Simulation summary

1. cubic ordered In0.25Ga0.75As [P-43m, cubic], biaxially strained by +1.2% in the (001) plane: PBE+D3 theoretical E_gap 0.00 eV; vs experiment: In0.25Ga0.75As (alloy, F-43m): band gap = 1.18 eV (film, strained on GaAs, optical measurement)
2. trigonal LuInGa2O6 [P-3m1, trigonal], biaxially strained by -1% in the (0001) plane: HSE06@PBE theoretical E_gap 3.80 eV
3. tetragonal KGaF4 [I-4m2, tetragonal]: PBE+SOC theoretical E_gap 5.13 eV
4. rhombohedral SrCd4S5 [R-3m, rhombohedral], at a pressure of 3 GPa: mBJ theoretical E_gap 2.28 eV
5. PdSeS [Pca21], +2% biaxial strain in the (001) plane, other dimensions held: rev-vdW-DF2 theoretical E_gap 0.00 eV; vs experiment: unstrained PdSeS (alloy, Pbca): band gap = 0.65 eV
6. Fe2CoNiB2 [Cm]: DFT-PBEsol theoretical E_gap 0.00 eV
7. monoclinic KNaTiO3 [C2/c, monoclinic], -3% uniaxial strain parallel to [010]: DFT-PBE theoretical E_gap 3.70 eV
8. orthorhombic AlBAs2 [Amm2, orthorhombic]: DFT-r2SCAN theoretical E_gap 0.00 eV
9. tetragonal KTaO2S [P4/mmm, tetragonal], at a pressure of 15 GPa: GW (G0W0 from PBE) theoretical E_gap 1.51 eV
10. tetragonal LuPtBi [P4/nmm, tetragonal]: DFT-r2SCAN theoretical E_gap 0.00 eV
11. CsCl-type RuSi, +3.6% shear deformation between [001] and [110]: DFT (LDA) theoretical E_gap 0.00 eV; vs experiment: unstrained RuSi (P213): band gap = 0.26 eV (electrical transport)
12. α-quartz BeF2 [P3_121, trigonal], +2.25% shear deformation between [11-20] and [0001]: GW (G0W0 from PBEsol) theoretical E_gap 12.79 eV
13. ordered ZrS0.5Se1.5, 2D form, cell parameters taken from Mo2SSe3: DFT (LDA) theoretical E_gap 0.00 eV
14. rhombohedral AgCrSeTe [R3m, rhombohedral]: DFT (LDA) theoretical E_gap 0.00 eV
15. In2GaAlO6 [R3], +2% uniaxial strain along [0001], other dimensions held: GW (G0W0 from PBEsol) theoretical E_gap 3.68 eV
16. tetragonal ordered W0.5Mo0.5O3 [P4cc, tetragonal], (001) biaxial strain, ε_∥ = -2.4%, ε_⊥ = 0: DFT (LDA) theoretical E_gap 0.87 eV